DFT results

Within WC, KGaTe2 (space group I4/mcm) is found to have a calculated Eg (direct) of 0.898 eV.

iron monosilicide (FeSi) (space group No. 166) was studied in PET-OMAD-S (machine-learned potential), where its Hill shear modulus equals 125.2 GPa, its VRH-averaged elastic modulus E equals 319.9 GPa, its elastic stiffness c11 equals 383.3 GPa, its elastic stiffness c12 equals 168.4 GPa, its elastic stiffness c44 equals 138.6 GPa and its Poisson's ratio (Voigt–Reuss–Hill average) equals 0.278. When FeSi (P213) is measured, the shear modulus is 116.5 GPa (ultrasonic interferometry with synchrotron X-rays) and the Young's modulus is 310 GPa.

Within DFT (PBEsol), CaGeP2O8 (space group C2/m) is found to have a formation energy per atom of -2.43 eV atom⁻¹.

Within HSE03, La2PtTe (space group R-3m) is found to have a lowest zone-centre optic mode frequency (negative when imaginary) of 69.20 cm^-1.

Within SG4, NiLa₃O (space group No. 221) (remark: without LO-TO splitting) is found to have an ω_max(Γ) of 411 cm^-1.

Y₂PdTe (space group No. 166) was studied in GAM, where its mean atomic volume equals 28.2 Å^3/atom.

Within RPA@r2SCAN, KAlS₂ (space group No. 119) is found to have a formation energy per atom of -1.59 eV atom⁻¹.

Within DFT-LDA, Li2HfCl6 (space group R-3) is found to have an elastic stiffness c13 of 7.88 GPa, an elastic stiffness c33 of 29.85 GPa, an elastic stiffness c44 of 6.91 GPa and a Poisson's ratio (Voigt–Reuss–Hill average) of 0.257.

MgBe4CdTe6 (space group P3) was studied in PET-OMat-S (machine-learned potential), where its Hill shear modulus equals 22.46 GPa, its VRH-averaged elastic modulus E equals 57.98 GPa, its highest zone-center phonon frequency of the computed cell equals 463.4 cm^-1, its mixing enthalpy with respect to P31m Be₅CdTe₆ and P31m Mg₅CdTe₆ equals 42.16 meV/atom, its Poisson's ratio (Voigt–Reuss–Hill average) equals 0.290 and its longitudinal wave speed cL in a polycrystal equals 3.950 km/s.

Within rVV10, HBiS₂ (space group No. 12) is found to have an electron effective mass of 0.20 mₑ.

Zr4SiSn (space group I422) was studied in DFT (PBEsol), where its B0 equals 123 GPa.

copper cadmium germanium selenide (Cu₂CdGeSe₄) (space group No. 82) (on the lattice of Cu2ZnGeSe4) was studied in r2SCAN meta-GGA, where its lowest zone-centre optic mode frequency (negative when imaginary) equals 43.52 cm^-1.

Mg3WP3 (space group Cmcm) was studied in PET-MAD-S 1.6 (machine-learned potential) (remark: without LO-TO splitting), where its ω_max(Γ) equals 397 cm^-1.

MgZn₂WAs₄ (space group No. 121) was studied in HSE06 hybrid DFT, where its mean atomic volume equals 24.1 Å^3/atom.

CuPbSeTe (space group No. 38) was studied in TM, where its density of states within about 0.4 eV of the Fermi energy equals 0.475 states/eV per atom.

Sc₂B₂AlN₅ (space group No. 160) was studied in HSE06 hybrid DFT, where its calculated Eg (direct) equals 2.607 eV.

Within WC, Hg₃SeTe₂ (space group No. 186) is found to have a formation energy per atom of -0.14 eV atom⁻¹.

MgGeSb₂O₈ (space group No. 12) was studied in r2SCAN meta-GGA, where its static k value equals 11.9.

Within WC, HfMoV₄ (space group No. 216) is found to have a mean atomic volume of 14.9 Å^3/atom.

Within GW (G₀W₀@r2SCAN), K₂CuIrH₆ (space group No. 164) (+1% biaxial strain in the (0001) plane, other dimensions held) is found to have a calculated bandgap of 3.30 eV.

Within r2SCAN+D3(BJ), InSe (space group C2/m) (-4.5% uniaxial strain along [001], other dimensions held) (remark: doubtful: it relaxed to a cell whose proportions differ from the given one's by over 8%) is found to have a lowest zone-centre optic mode frequency (negative when imaginary) of 57.60 cm^-1.

CaZnGeSe₄ (space group No. 82) was studied in DFT (PBEsol), where its static k value equals 11.3.

BSi₂As (space group No. 122) (at 4.5 GPa) was studied in r2SCAN meta-GGA, where its calculated Eg (direct) equals 0.199 eV.

CsRb2CeCl6 (space group R3) was studied in MACE-MPA-0 (machine-learned potential), where its elastic stiffness c44 equals 5.16 GPa, its Poisson's ratio (Voigt–Reuss–Hill average) equals 0.342, its longitudinal wave speed cL in a polycrystal equals 2.703 km/s, its polycrystalline transverse sound velocity equals 1.324 km/s and its θD from the mean sound velocity equals 128.1 K.

Within HSE06+BSE, SrPbSn₂O₆ (space group No. 146) is found to have a binding energy of the lowest Q = 0 exciton of 0.472 eV, an EX (lowest bright state) of 3.403 eV and a refractive index at 589 nm including excitonic effects of 2.233.

Within DFT (PBEsol), MgIrGa (space group No. 107) (+2% biaxial strain in the (001) plane) (remark: without LO-TO splitting) is found to have an ω_max(Γ) of 327 cm^-1.

Sc6Sn2SiTe3 (space group C2/m) (at 1 GPa) was studied in DFT (PBEsol), where its density of states within about 0.4 eV of the Fermi energy equals 0.344 states/eV per atom.

Within DFT (PBEsol), Ta₂ZrC₂Si (space group No. 107) is found to have a lowest zone-centre optic mode frequency (negative when imaginary) of 69.67 cm^-1.

YSbV₂O₈ (space group No. 3) was studied in DFT-LDA (remark: doubtful), where its hole conductivity effective mass (directional harmonic mean) equals 1.187 mₑ.

Within r2SCAN+SOC, SrHgSn (space group No. 186) (+1% uniaxial strain along [0001]) is found to have a density of states within about 0.2 eV of the Fermi energy of 0.121 states/eV per atom, an energy difference ΔE with respect to the unstrained lattice of 0.085 meV/atom and a uniaxial stress (+ tensile, − compressive) of 0.084 GPa.

wurtzite indium(III) nitride (space group No. 186) (+4.5% shear strain between [1-100] and [0001]) was studied in GFN1-xTB (tight binding), where its energy difference ΔE with respect to the unstrained lattice equals 2.527 meV/atom and its σ_shear equals 1.031 GPa.

Within DFT (PBEsol), Zn₂CdHgS₃Se (space group No. 6) is found to have a formation energy per atom of -0.58 eV atom⁻¹.